Computed values

- tetragonal KNa2NiO2 (I4/mmm): PBEsol+SOC largest single-site spin moment (m_max) 0.729 μB, magnitude of the largest atomic orbital magnetic moment 0.219 μB
- trigonal S3Sr2Y (P-3m1): HSE12s+SOC electronic density of states near the Fermi level (within about 0.4 eV) 0.233 states/eV per atom
- scheelite-type CaMoO4, Ge on the O site (Ge(O)), 1 out of 16: HSE03 calculated widest DOS gap near the Fermi level EF 2.068 eV, calculated energy gap between occupied and unoccupied states 1.224 eV; vs measured: undoped CaMoO4 (tetragonal scheelite, I41/a): band gap 4.5 eV (single crystal, optical absorption)
- tetragonal Hf3Mg5(110) slab (P4/mmm), 4.4 Å thick film: PET-OMat-S (machine-learned potential) γ_surf 1.02 J m⁻²